compound & space group & system & theory & remark & result & experiment \\
\hline
Te4Ti5Zr & Cmmm, No. 65 & - & r2SCAN+D3(BJ) & - & formation energy -0.65 eV/atom & - \\
As3Ga5In2Sb4 & Cm, No. 8 & - & LDA & - & theoretical band gap 0.00 eV & - \\
BCo & Pnma, No. 62 & -3% biaxial strain in the (010) plane & MACE-MPA-0 (machine-learned potential) & without LO-TO splitting & highest zone-center phonon 686 cm-1 & - \\
AlBa2Ga3O8 & P1, No. 1 & - & HSE06 & - & elastic Debye temperature 370.3 K & - \\
AsCaLi & I4/mmm, No. 139 & - & PET-OMAD-S (machine-learned potential) & - & volume 21.1 Å³/atom & - \\
Cu3S2TaTe2 & Cmm2, No. 35 & - & r2SCAN & - & theoretical band gap 1.40 eV & - \\
Ge2Sn5Si & Cmm2 & -1.5% biaxial strain in the (001) plane & SevenNet-0 (machine-learned potential) & - & lowest optical phonon at the zone centre (negative if imaginary) 31.20 cm⁻¹ & - \\
Sr6Ag3AlSn2 & C2 & - & r2SCAN & - & density of states within about 0.4 eV of the Fermi level 0.636 states/eV per atom; highest zone-centre vibration of the computed cell 217.6 cm⁻¹; energy of mixing from Sr2AgAl and Sr2AgSn in the Amm2 structure -5.438 meV/atom & - \\
Cr2N3V4 & C2, No. 5 & - & r2SCAN & - & lowest optical phonon at the zone centre (negative if imaginary) 173.4 cm⁻¹ & - \\
Pb3S3SeSn & Pmmm, No. 47 & - & PBEsol & - & formation energy -0.52 eV/atom & - \\
AlCoRu & Cmcm, No. 63 & - & r2SCAN+rVV10 & - & density of states within about 0.2 eV of the Fermi level 0.626 states/eV per atom; spin polarisation near the Fermi level -43.22 %; largest spin moment on one atom 2.093 μB & - \\
AlCu2Ta & P4/mmm, No. 123 & - & r2SCAN & - & density of states within about 0.2 eV of the Fermi level 0.652 states/eV per atom; mean Fermi velocity 3.729 10⁵ m/s; Drude plasma energy (mean over directions) 4.606 eV; Drude plasma energy (in the basal plane) 4.325 eV; Drude plasma energy (along c) 5.121 eV; resistivity times mean free path, ρλ (mean over directions) 10.86 10⁻¹⁶ Ω m² & - \\
PtWZr6 & I4/mmm, No. 139 & - & PBEsol & - & theoretical band gap 0.00 eV & - \\
SrLa2AlO & P4/mmm & - & MACE-MPA-0 (machine-learned potential) & - & bulk modulus 58 GPa & - \\
AlAu & P6/mmm, No. 191 & - & PBEsol & - & lowest optical phonon at the zone centre (negative if imaginary) -69.45 cm⁻¹ & - \\
Mg4SSeTe2 & Pmm2, No. 25 & - & r2SCAN & - & volume 28.8 Å³/atom & - \\
In3NSb2 & I-4m2, No. 119 & - & PBEsol & - & lowest optical phonon at the zone centre (negative if imaginary) 23.22 cm⁻¹ & - \\
Ga2GeHf8Si & P422, No. 89 & - & BEEF-vdW & - & density of states within about 0.4 eV of the Fermi level 0.801 states/eV per atom; energy of mixing from Hf4GaSi and Hf4GaGe in the I422 structure -1.560 meV/atom & - \\
Ag2Ba2S2Se & C2/m, No. 12 & - & N12 & - & elastic Debye temperature 190.7 K & - \\
Na2PbBr4 & Cmmm & - & PBEsol & - & transverse speed of sound in a polycrystal 1.312 km/s; elastic Debye temperature 138.1 K & - \\
AgCuZr4 & P4/mmm, No. 123 & - & HSE06 & - & lowest optical phonon at the zone centre (negative if imaginary) 74.85 cm⁻¹ & - \\
CuPt-type AgPt & - & - & r2SCAN & - & lowest optical phonon at the zone centre (negative if imaginary) 74.30 cm⁻¹ & - \\
As4Ga5In2P3 & R3m, No. 160 & - & SCAN+rVV10 & - & volume 23.0 Å³/atom & - \\
CaLa2OPt & P4/mmm, No. 123 & - & PBEsol & - & elastic constant C33 150.9 GPa; elastic constant C44 20.63 GPa; Drude plasma energy (mean over directions) 4.486 eV; Drude plasma energy (in the basal plane) 4.308 eV; Drude plasma energy (along c) 4.822 eV; resistivity times mean free path, ρλ (mean over directions) 12.13 10⁻¹⁶ Ω m² & - \\
ScPtGa & P-62m & - & PBEsol & - & formation energy -1.09 eV/atom & - \\
AlAs2B6P5 & R3m, No. 160 & - & PBEsol & - & lowest optical phonon at the zone centre (negative if imaginary) 51.10 cm⁻¹ & - \\
SrZrO3 & C2/m & - & PET-OMat-S (machine-learned potential) & - & volume 15.7 Å³/atom & SrZrO3 (Pnma): volume = 13.79 Å³/atom (diffraction) \\
ZrMoSe4 & C2/m & - & r2SCAN+SOC & - & magnetic moment 0.34 μB/atom & - \\
RhTa5 & P4/mmm, No. 123 & -1% biaxial strain in the (001) plane & SCAN+rVV10 & - & density of states within about 0.2 eV of the Fermi level 0.750 states/eV per atom; energy relative to the unstrained cell 3.462 meV/atom; mean in-plane stress, positive in tension -3.195 GPa & - \\
AlK3P2 & Ibam, No. 72 & - & PBEsol & without LO-TO splitting & highest zone-center phonon 371 cm-1 & - \\
Y3ScGe4 & Cm & - & SevenNet-0 (machine-learned potential) & - & formation energy -0.89 eV/atom & - \\
Al3In2P5 & R-3m, No. 166 & - & MACE-MPA-0 (machine-learned potential) & - & bulk modulus 99 GPa & - \\